First-principles data

When FeNiPd2 in I4/mmm is calculated with DFT (r2SCAN), the net moment is 1.18 μB per atom.
When Ba2SrSnN in Cmcm is calculated with r²SCAN+rVV10, the volume is 32.3 Å³ per atom.
We ran r²SCAN+rVV10 on CsMnF$_4$ in P4/n and found that its density is 4.48 g/cm³, its energy above competing phases is -16 meV/atom and its cohesive energy is 4.36 eV/atom.
When CaBi$_2$Te$_2$S$_2$ in R-3m is calculated with rev-vdW-DF2, the energy of formation is -0.84 eV per atom.
When Ta$_2$Os in P-3m1 is calculated with DFT (PBE), the density is 18.31 g/cm³, the energy above competing phases is 19 meV/atom, the cohesive energy is 8.53 eV/atom and the states at Fermi level is 0.41 per eV per atom.
We ran PBEsol, Reuss's bound at 300 K on PaGe$_3$ in Pm-3m and found that its Reuss bulk modulus at 300 K by PBEsol is 112.4 GPa.
When Li$_3$Sb (trilithium antimonide) in Fm-3m is calculated with DFT (r2SCAN), the density is 3.38 g/cm³, the energy above competing phases is 10 meV/atom and the cohesive energy is 2.55 eV/atom. Experiment gives it a density of 3.29 g/cm³ (β).
When MgVO$_3$ in Cmcm is calculated with DFT (r2SCAN), the largest atomic moment is 0.68 μB, the magnetisation is 0.00 T and the lead of parallel spins over the best other order is -31 meV per magnetic atom.
When Ba(OH)Br·2H$_2$O in P4/nmm is calculated with r²SCAN+rVV10, the energy of formation is -1.56 eV per atom.
When IrSbS in Pca2$_1$ is calculated with DFT (r2SCAN), the volume is 18.7 Å³ per atom. As measured, it has a volume of 18.23 Å³/atom (diffraction).
When ScNiC2 in P4/nmm is calculated with DFT (PBE), the net moment is 0.00 μB per atom.
We ran DFT (PBE) on antiperovskite Rb3AuO in Pm-3m and found that its density is 4.41 g/cm³, its energy above competing phases is 11 meV/atom and its cohesive energy is 2.37 eV/atom.